First-principles data

At the HSE06 level, CuTaS<sub>3</sub>(001) (Pnma, orthorhombic) (11.7 Å film) shows a calculated band gap of 1.2 eV. In experiments on bulk CuTaS3 (Pnma), the band gap is 1.24 eV (photoluminescence).
According to r2SCAN, a neutral Ge vacancy (next to 4 Ge) in SnGe7 (P-43m) (32-atom cell) has a density of states within about 0.4 eV of the Fermi level of 0.207 states/eV per atom.
According to revPBE, CrB-type CaSi (Cmcm) (remark: doubtful) has a mean Fermi velocity of 3.521 10⁵ m/s.
At the PET-MAD-S 1.6 (machine-learned potential) level, ThAs (Pm-3m) shows a shear modulus (Hill average) of 14.47 GPa, a Young's modulus (Hill average) of 41.05 GPa, an elastic constant C11 of 156.8 GPa, an elastic constant C12 of 47.19 GPa, an elastic constant C44 of 3.18 GPa and a Poisson's ratio (Hill average) of 0.418.
At the rev-vdW-DF2 level, FeOCl (P2/c, monoclinic) shows a lattice constant a of 3.351 Å, a lattice constant b of 7.798 Å and a lattice constant c of 4.912 Å.
According to PBE, the (100) surface of rutile VO2 (P42/mnm) (6.9 Å film) has a mean distance to the nearest neighbour of 1.842 Å, a distance between the film's outermost nuclei of 6.541 Å and a shortest distance between two atoms of 1.788 Å.
According to PBEsol, ordered In<sub>0.4</sub>Ga<sub>0.6</sub>As(100) (C2, monoclinic) (4.6 Å film) has a mean distance to the nearest neighbour of 2.580 Å, a distance between the film's outermost nuclei of 3.581 Å and a shortest distance between two atoms of 2.493 Å.
According to vdW-DF2, K substituting for Sr in SrGa2 (P6/mmm) (1 in 8) has a density of states within about 0.4 eV of the Fermi level of 0.460 states/eV per atom.
According to PBEsol, ZnGeSn<sub>2</sub>O<sub>6</sub> (R3, rhombohedral) has a lattice constant a of 5.427 Å, a lattice constant c of 14.14 Å, a density of 6.511 g/cm³, a mean distance to the nearest neighbour of 2.071 Å and a mean distance from Sn to its 6 nearest neighbours of 2.091 Å.
At the GLLB-SC level, MgCdCl4 (P2/c) shows a mean electron effective mass of 0.59 electron masses.
According to HSE06, CaCd2As2 (P-3m1) has a calculated smallest direct gap of 1.123 eV.
At the LDA level, a two-dimensional (2D) nanosheet of alpha-GeS (4 layers) shows a cleavage energy of 0.5 J/m².
According to PW91, a neutral Zn vacancy (VZn) in ZnO (36-atom cell, Zn-rich) (remark: doubtful: it includes the strain energy of another functional's geometry) has a formation energy of 5.8 eV.
According to PBE+D3(BJ), a two-dimensional (2D) nanosheet of MoSeTe (R3m, rhombohedral) (3 layers) has a mean distance to the nearest neighbour of 2.595 Å, a height between the outermost atoms of 16.59 Å and a mean spacing of the layers of 6.550 Å.
At the LDA level, Hf<sub>3</sub>Co<sub>2</sub>RuB<sub>3</sub> (Amm2, orthorhombic) shows a volume of 12 Å³ per atom.
At the MACE-MPA-0 (machine-learned potential) level, RuPd2NiSi8 (Cm) shows a volume of 15 Å³ per atom.